DFT results

| Compound | Symmetry | Case | Functional | Remark | Calculated band gap [eV] | experimental value |
|---|---|---|---|---|---|---|
| Cu2GeS3 | Imm2 | -0.75% uniaxial strain along [010] | DFT-HSE06 | doubtful | 0.75 | unstrained Cu2GeS3 (Cc): band gap 1.65 eV (powder, 295 K, quantum-efficiency edge) |
| Al₃Ni₂V | P4/mmm, No. 123 | - | DFT-PBEsol | - | 0.00 | - |
| Sn2PbGeSe2Te2 | Pm | +1.6% biaxial strain in the (001) plane, other dimensions held | DFT-HSE06 | - | 0.75 | - |
| V2MoCr | F-43m | +3% biaxial strain in the (001) plane, other dimensions held | DFT-PBEsol | - | 0.00 | - |
| PdAg | Pm-3m | - | OFR2 | - | 0.00 | - |
| W₃VN₄ | Amm2, No. 38 | on the lattice of TaW3N4 | DFT (LDA) | - | 0.00 | - |
| MnN | P6̄2m, No. 189 | - | TPSS | - | 0.00 | - |
| Y₂PTe | C2/m, No. 12 | - | DFT (LDA) | - | 0.00 | - |